Simulation summary

Sr2CaSnTe4 (P2/m) was studied in r2SCAN, where its non-SOC r2SCAN band gap equals 1.97 eV.
Within r2SCAN, tetragonal PdY2N2 (#139) is found to have a 4d-projected electron count per Y site in the occupied bands of 1.5, a mean energy of the filled yttrium 4d states measured from the Fermi level of -2.97 eV, a 4d-projected electron count per Pd site in the occupied bands of 9.1, a mean energy of the filled palladium 4d states measured from the Fermi level of -3.02 eV, a 2p-projected electron count per N site in the occupied bands of 4.2 and a mean energy of the filled nitrogen 2p states measured from the Fermi level of -3.02 eV.
tetragonal Al2CuY3 (#123) was studied in r2SCAN, where its free-carrier plasma energy without interband screening equals 3.42 eV, its energy of the lowest plasmon mode equals 13.07 eV, its solar absorptance at zero transmittance equals 45 %, its visible transmittance T_vis at a film thickness of 10 nm equals 18 %, its width of the hyperbolic region equals 0.00 eV and its interband ε2 averaged over 800–2500 nm equals 25.
Within r2SCAN, BaAuIn2Si (I4mm) is found to have an interband ε2 averaged over 800–2500 nm of 17.
In experiments on GaEuRb2Si4O12 (C2/c), the volume is 15.45 Å³/atom (293 K, diffraction). Within r2SCAN, monoclinic GaEuRb2Si4O12 (#15) is found to have a mean atomic volume of 15.5 A^3/atom.
trigonal In2Au3 (#164) was studied in r2SCAN, where its Fermi-level density of states g(EF) in the presence of SOC equals 0.26 per eV per atom.
Within r2SCAN+rVV10 shifted to the HSE06 gap, Zn3PBr2F (Pm) is found to have a real part of the refractive index at 589 nm with the electric field 32° off the a axis of 2.02, a 589 nm refractive index for polarization 26° off the c-axis of 2.11 and an index of refraction for b-polarized light (589 nm) of 2.17.
Within r2SCAN+rVV10, monoclinic SnCrNaSe4 (#6) is found to have a hole mass along the b-axis of 0.32 m₀, a hole band mass in a direction inclined at 2° to [100] of 2.7 m₀ and a mh* (2° from c*) of 14 m₀.